Computed values

ordered MoS1.5Se0.5, 2D form; HSE06@PBE; calculated E_gap 2.07 eV
K2HgF4 (space group I4/mmm); DFT-LDA; CBM effective mass 0.63 m_0
CoCl2, 2D form; DFT (PBEsol); largest single-site spin moment (m_max) 2.524 μ_B
Sn3P4 (space group P6_3/m); PET-OMat-S (machine-learned potential); formation enthalpy 0.23 eV atom⁻¹
Fe3PdN (space group Pm-3m), +1.2% biaxial strain in the (001) plane; MACE-MPA-0 (machine-learned potential); cell volume per atom 11.4 Å³/atom
Hf2Sn2PI (space group P4mm); PET-OMat-S (machine-learned potential) (remark: without LO-TO splitting); highest-frequency Γ mode without LO–TO splitting 234 cm⁻¹
Au4InBi (space group R3); DFT (PBEsol); formation enthalpy -0.08 eV atom⁻¹
ZrSiC2 (space group R3m), uniaxially strained by +2.25% along [0001]; DFT (r2SCAN) (remark: doubtful); average high-frequency dielectric constant 12.69; zero-frequency electronic refractive index (directional average) 3.562
RuNiAl4 (space group R-3m), (10-10) biaxial strain, ε = +1%; AM05; calculated E_gap 0.00 eV
ScH2F (space group P4/mmm), fixed InH2F cell; DFT (PBE); calculated E_gap 2.09 eV
TiWCo6 (space group P4/mmm), (001) biaxial strain, ε = +2.25%; EAM (force field); cell volume per atom 12.5 Å³/atom
4H-Ag; DFT (PBEsol); cell volume per atom 16.7 Å³/atom; vs experiment: volume = 18.04 Å³/atom (diffraction)